Calculated properties

- Be1 Cl3 Cs1(1 1 0) in C2/m, #12, 20.9 Å film: DFT-HSE06 ionization energy 7.40 eV
- Ga3SeS2 in Cm, sheet, 2 layers: DFT-r2SCAN (remark: doubtful) ionization energy 5.78 eV
- CdS in Pmmn, (010) surface, 12.7 Å film: DFT-HSE06 ionization energy 6.53 eV; vs experiment: CdS (phase not stated): ionisation energy = 7.26 eV (photothreshold)
- SrNiTeO6 in P312, (11-20) surface, 5.0 Å film: r²SCAN+rVV10 ionization energy 6.85 eV
- Se2 Zr1 in P6$_3$mc, #186, 2D sheet, 3 layers: DFT (LDA) (remark: doubtful) ionization energy 5.66 eV; vs experiment: Se2 Zr1 (P-3m1): ionisation energy = 6.12 eV (single crystal, (001) face, photoemission)
- H1 N1 Sr1(0 0 1) in Cmcm, #63, 10.8 Å film: DFT-HSE06 ionization energy 3.26 eV
- GaAlP2 in P21/m, (001) surface, 19.3 Å film: DFT-r2SCAN ionization energy 4.96 eV
- ordered Sb$_2$Se$_{1.5}$Te$_{1.5}$, 2D sheet: PBE0@PBE (remark: doubtful) ionization energy 5.73 eV
- In1 Li1 Se2(11-20) in R-3m, #166, 11.7 Å film: r²SCAN+rVV10 ionization energy 5.61 eV
- F6 K2 Na1 Sc1(1 0 0) in I4/m, #87, 11.9 Å film: DFT (LDA) ionization energy 7.01 eV
- ordered Cd$_{0.5}$Hg$_{0.5}$Te(1 1 0) in I-42d, #122, 6.9 Å film: DFT-HSE06 ionization energy 5.52 eV
- B4 C1 O4, thin (110)-oriented layer, about 12 Å thick (on the ordered crystal's own axes): HISS ionization energy 8.62 eV
- ordered Mg$_{0.4}$Cd$_{0.2}$Zn$_{0.4}$Te(1 0 0) in I-4m2, #119, 6.7 Å film: DFT-r2SCAN ionization energy 5.52 eV
- CdI2 in P-3m1, sheet, 4 layers: mBEEF ionization energy 6.92 eV
- WSTe, Bi substituting for Te in a sheet, 1 in 12: TM (remark: doubtful) ionization energy 4.78 eV
- ordered Cs$_{0.5}$Rb$_{0.5}$LaO$_2$(11-20) in P-6m2, #187, 3.7 Å film: DFT-PBEsol ionization energy 3.02 eV